DFT results

We ran r2SCAN+rVV10 on hexagonal Mg3La3RuPd2 [P-62m, No. 189] and found that its mean atomic volume is 23.3 Å3/atom.
When beta-Mn2V2O7 (-2.4% (001) biaxial strain) is calculated with PBEsol (remark: doubtful: it relaxed to a cell whose proportions differ from the given one's by over 8%), the mean atomic volume is 11.7 Å3/atom. Experiment gives unstrained Mn2V2O7 (C2/m) a volume of 12.85 Å³/atom (diffraction).
When Fe5B2 [C2/c] is calculated with SevenNet-l3i5 (machine-learned potential), the mean atomic volume is 9.6 Å3/atom.
When rhombohedral Ru3Ir2Ni2 [R-3m, No. 166] is calculated with MACE-MPA-0 (machine-learned potential), the mean atomic volume is 13.4 Å3/atom.
When VSSe [Cm] is calculated with r2SCAN+D3(BJ), the mean atomic volume is 18.9 Å3/atom.
When monoclinic Sr2IrAl2 [C2/m, No. 12] is calculated with GAM (remark: doubtful: it relaxed to a cell whose proportions differ from the given one's by over 8%), the mean atomic volume is 25.7 Å3/atom.
We ran PET-OMat-S (machine-learned potential) on rhombohedral LaCsSeTe [R3m, No. 160] and found that its mean atomic volume is 40.3 Å3/atom.
We ran r²SCAN on orthorhombic Pt2Ni2AgRu3 [Pmm2, No. 25] and found that its mean atomic volume is 13.7 Å3/atom.
When tetragonal BaPd2Sb2 [I4/mmm, No. 139] is calculated with SG4, the mean atomic volume is 24.0 Å3/atom.
We ran EAM (force field) on full-Heusler Co2FeAl (+2.4% (110) biaxial strain) and found that its mean atomic volume is 12.5 Å3/atom.
We ran HSE06 on tetragonal Ni4IrPdGe2 [P-4m2, No. 115] and found that its mean atomic volume is 12.2 Å3/atom.
We ran PBEsol on orthorhombic LiCuAg3Zn4 [Imm2, No. 44] (+0.5% (010) biaxial strain) and found that its mean atomic volume is 14.4 Å3/atom.
We ran Stillinger-Weber (force field) on orthorhombic Cd2Zn2SeTe3 [Fmm2, No. 42] (ordered Fmm2 structure) and found that its mean atomic volume is 29.5 Å3/atom.
When hexagonal Zr2FeZn3 [P6_3/mmc, No. 194] is calculated with MACE-MPA-0 (machine-learned potential), the mean atomic volume is 16.0 Å3/atom.
When tetragonal ZnS [P4_2/mnm, No. 136] is calculated with Stillinger-Weber (force field), the mean atomic volume is 22.1 Å3/atom. Experiment gives ZnS (P63mc) a volume of 19.81 Å³/atom (diffraction).
When monoclinic Ag7Au [C2/m, No. 12] is calculated with SevenNet-0 (machine-learned potential), the mean atomic volume is 18.1 Å3/atom.